Simulation summary

## cubic Sc2RuAu (Pm-3m)
DFT (r2SCAN) results
enthalpy of formation: -0.79 eV per atom

## rhombohedral ZnInAsSe (R3m), (0001) in-plane biaxial strain of +4.5%
hybrid DFT (HSE06) results
calculated direct gap Eg,dir: 0.893 eV
median optical transition energy: 4.795 eV
strain energy per atom: 36.41 meV/atom
average of the two in-plane principal stresses (tension taken as positive): 4.620 GPa

## TaCoIr (P63/mmc)
DFT-PBEsol results
θD from elastic constants: 384.8 K

## rhombohedral In4Ga3P5Bi2 (R3m)
DFT-PBEsol results
atomic volume: 21.2 Å^3/atom

## trigonal W2MoO6 (P-31m)
DFT-PBEsol results
atomic volume: 10.8 Å^3/atom

## rhombohedral PdAuSn (R3m)
DFT-PBEsol results
N(E) within ~0.2 eV of EF: 0.399 states/eV per atom
Fermi-surface average of vF: 8.903 10⁵ m/s

## C8H14O4 (P1), +0.5% biaxial strain in the (010) plane
r2SCAN+D3(BJ) results
remark: doubtful
harmonic mean of the directional hole effective masses: 3.782 mₑ

## orthorhombic NaGaSe2 (Ibam), with the lattice vectors of AgGaSe2
mTASK results
calculated band gap: 2.98 eV

## trigonal K2GeF6, (0001) in-plane biaxial strain of +1.2%
DFT-PBEsol results
remark: without LO-TO splitting
highest phonon wavenumber at q = 0 (without LO–TO splitting): 579 1/cm
measured: unstrained K2GeF6 (P-3m1): highest zone-centre phonon 630 cm⁻¹ (powder, Raman)

## hexagonal Cu4SrCS (P-6m2)
PET-MAD-S 1.6 (machine-learned potential) results
enthalpy of formation: 0.40 eV per atom

## rhombohedral Sb2O3 (R-3c)
DFT-PBEsol results
strong-absorption edge at α = 10 × 10⁴ cm⁻¹: 2.720 eV
spectral reflectance at 589 nm: 25.18 %
optical constant n at 589 nm: 3.015
Im(ñ) at 589 nm: 0.000
optical constant n at 193 nm: 2.148
Im(ñ) at 193 nm: 1.998
measured: Sb2O3 (phase not stated): refractive index 2 (powder, pigment)

## POBr3 (Aem2)
PET-OMat-S+D3(BJ) (machine-learned potential) results
lowest zone-center optical phonon frequency (negative if imaginary): 14.90 1/cm

## monoclinic Fe2Pd2Ni3 (C2/m)
EAM (force field) results
atomic volume: 12.4 Å^3/atom

## rhombohedral Co3PO8 (R-3m), P = 20 GPa
v2-sregTM results
calculated band gap: 0.00 eV

## FeAsO4 (C2)
hybrid DFT (HSE06) results
calculated band gap: 4.41 eV

## CaIrO3-type Fe2O3, (001)-plane biaxial strain: -2.4%, cell clamped out of plane
DFT (r2SCAN) results
net magnetization: 1.95 μB/atom
measured: unstrained Fe2O3 (γ, spinel, Fd-3m): saturation moment per atom 0.46 μB

## hexagonal Y2TiPd6 (P6/mmm)
hybrid DFT (HSE06) results
remark: doubtful
net magnetization: 0.14 μB/atom

## monoclinic Ag2VPO6 (C2/m), (100) in-plane biaxial strain of +1%
HLE17 results
electron effective mass m*: 5.17 mₑ

## Co2RhNi2Al5 (P4mm)
SevenNet-l3i5 (machine-learned potential) results
elastic stiffness coefficient c44: 80.73 GPa
νH: 0.353
longitudinal sound velocity vl (polycrystalline): 6.266 km s⁻¹
transverse elastic wave velocity in the polycrystal: 2.986 km s⁻¹
θD from elastic constants: 433.1 K

## tetragonal Sr2OTe (P4/nmm)
DFT (LDA) results
electron effective mass m*: 0.32 mₑ

## TaNiGa (Cmcm)
DFT-PBEsol results
atomic volume: 14.0 Å^3/atom

## rhombohedral SrOsF6 (R-3), with the lattice vectors of BaOsF6
HISS results
largest on-site spin moment: 1.279 μB

## monoclinic CsK2TlCl4 (P2/m)
DFT-PBEsol results
lowest zone-center optical phonon frequency (negative if imaginary): 32.42 1/cm
average high-frequency dielectric constant: 2.844
strong-absorption edge at α = 10 × 10⁴ cm⁻¹: 4.472 eV
spectral reflectance at 589 nm: 8.873 %
optical constant n at 589 nm: 1.849
Im(ñ) at 589 nm: 0.000

## Cd5SnS5Se (Cm), on the lattice of Cd5ZnS5Se
DFT (r2SCAN) results
electron effective mass m*: 0.44 mₑ

## monoclinic Fe2CuPdTe8 (C2/m)
DFT-PBEsol results
crystallographic density Dx: 7.909 g cm⁻³
mean nearest-neighbour (NN) spacing: 2.539 angstrom
a: 10.55 angstrom
lattice constant b: 7.656 angstrom
c-axis lattice parameter: 8.518 angstrom
lattice parameter β (conventional cell): 127.4 °

## W2AuSe4 (Fd-3m)
r2SCAN+SOC results
remark: doubtful: the cells may be in different spin or electronic states, so their differences needn't come from the stated change
N(E) within ~0.4 eV of EF: 0.844 states/eV per atom

## TaNbS4 (P-3m1), -1% biaxial strain in the (0001) plane
HSE06+D3(BJ) results
calculated band gap: 0.00 eV

## cubic MgZrCoIn (F-43m)
PBEsol+DMFT results
largest lasting magnetic moment of any d shell in the paramagnetic regime: 0.045 μB
largest instantaneous d-shell magnetic moment: 1.437 μB

## trigonal Ba3SrZn3Br14 (P31m)
DFT-PBEsol results
atomic volume: 29.3 Å^3/atom

## hexagonal ZnWN2 (P63mc), P = 5 GPa
DFT (LDA) results
N(E) within ~0.2 eV of EF: 0.028 states/eV per atom

## Mn2CoFe3 (Cmmm)
SOGGA results
calculated band gap: 0.00 eV

## BeAg2SiS4 (C2), C2 order
MS1 results
calculated band gap: 1.79 eV